Compound	Space group	Method	Remark	Result	expt.
L12 FePd3	-	HISS	doubtful: the run may have ended in a false, metastable or unconverged electronic or spin state	net magnetic moment 1.17 μB per atom	saturation moment per atom 1.09 μB (experimental moment per formula unit)
CsTlPdSe2	Imm2	HSE06	-	volume 31.4 Å³ per atom	-